Computed values

formula & space group & system & method & calculated smallest direct gap [eV] & observed \\
\hline
Sr2ZrTiO6 & I4/m, no. 87 & uniaxial [001] strain of +0.5% & HSE03 & 3.954 & - \\
ordered In0.5Ga0.5N & Cm, no. 8 & - & PBE0@PBE & 2.122 & In0.5Ga0.5N (alloy, wurtzite, P63mc): band gap 1.75 eV (film, 295 K, optical absorption) \\
TiSiO4 & Cmmm, no. 65 & - & GW (G₀W₀@LDA) & 2.870 & - \\
Pb2HfTiO6 & R3m, no. 160 & under biaxial strain of +1.5% in the (11-20) plane & r2SCANh & 4.026 & - \\
KLiTaNbO6 & R3 & - & PBEsol & 4.029 & - \\
ScInAl2N4 & Pm & - & SCAN & 2.499 & - \\
SiC & P3m1, no. 156 & under biaxial strain of +1.5% in the (0001) plane & PBE0@PBE & 4.537 & unstrained SiC (3C, F-43m): smallest direct gap 6.0 eV (298 K) \\
BaZrO3 & I4/mcm, no. 140 & - & r2SCAN & 3.856 & BaZrO3 (cubic perovskite, Pm-3m): smallest direct gap 4.86 eV (UV-visible transmittance) \\